{"compound": "3R-molybdenum ditelluride", "system": "at 3 GPa", "experiment": "MoTe2 (P63/mmc) at ambient pressure: volume 24.96 Å³/atom (diffraction)", "method": "r²SCAN+rVV10", "average volume per atom [Å3/atom]": 24.2}